{"formula": "NbMo3", "sg": "Cmmm", "xc": "DFT (r2SCAN)", "volume [Å³/atom]": 16}
{"formula": "beta-PtAl", "xc": "DFT (r2SCAN)", "volume [Å³/atom]": 14}
{"formula": "Ag2CdTiO4", "sg": "P-3m1", "xc": "DFT-PBEsol", "volume [Å³/atom]": 13}
{"formula": "BaSrTi2O6", "sg": "P4/mmm", "xc": "MACE-MPA-0+D3(BJ) (machine-learned potential)", "volume [Å³/atom]": 12}
{"formula": "LiLaVAs2", "sg": "Pmmm", "case": "spins alternating (001) planes", "xc": "DFT-PBEsol", "volume [Å³/atom]": 19}
{"formula": "Ge2BiSbS5", "sg": "Cm", "xc": "PET-OMat-S (machine-learned potential)", "volume [Å³/atom]": 26}
{"formula": "Ta2V3Si", "sg": "P63/mmc", "xc": "DFT (r2SCAN)", "volume [Å³/atom]": 15}
{"formula": "sphalerite-type cadmium selenide", "xc": "PET-OMat-S+D3(BJ) (machine-learned potential)", "volume [Å³/atom]": 29, "measured": "CdSe (P63mc): volume = 28.05 Å³/atom (diffraction)"}
{"formula": "Sr2ZrHfO6", "sg": "Amm2", "case": "at 6 GPa", "xc": "DFT-PBE", "volume [Å³/atom]": 14}
{"formula": "Ga3NPAs", "sg": "Cm", "case": "-1% biaxial strain in the (001) plane", "xc": "PET-MAD-S 1.6 (machine-learned potential)", "volume [Å³/atom]": 17}
{"formula": "SnSiO4", "sg": "I-4", "xc": "DFT-PBE", "volume [Å³/atom]": 19}
{"formula": "NaVO2", "sg": "C2/m", "case": "+0.8% biaxial strain in the (100) plane", "xc": "DFT-PBEsol", "volume [Å³/atom]": 10}